DFT results

Fe$_2$Ni$_3$Pt$_3$ (P4mm, no. 99), (001)-plane biaxial strain: -0.75% by DFT-PBEsol => volume 12.5 Å³ per atom
Cd$_4$Mg$_2$S$_3$Se$_3$ (P3m1, no. 156), external pressure of 8 GPa by WC => calculated band gap 1.07 eV
Al$_5$CoCuIrTi$_2$ (Pm, no. 6) by SevenNet-0 (machine-learned potential) => formation energy -0.56 eV per atom
BPd$_2$ (I4/mcm, no. 140) by DFT-PBEsol => formation energy -0.15 eV per atom
calcite (calcium carbonate) by DFT (LDA) => volume 11.8 Å³ per atom [expt.: volume = 12.27 Å³/atom (diffraction)]
CaIn$_2$ (P6$_3$/mmc, no. 194), (0001)-plane biaxial strain: +2.4% by DFT-PBEsol => calculated band gap 0.00 eV
orthorhombic strontium tin oxide (Pnma, no. 62) by PBE0@PBE => calculated band gap 3.75 eV [expt.: band gap = 4.27 eV (orthorhombic perovskite, indirect)]
titanium(IV) selenide (TiSe$_2$), free-standing 2D crystal, cell parameters taken from SnSe$_2$ by DFT (LDA) => ionization potential 5.74 eV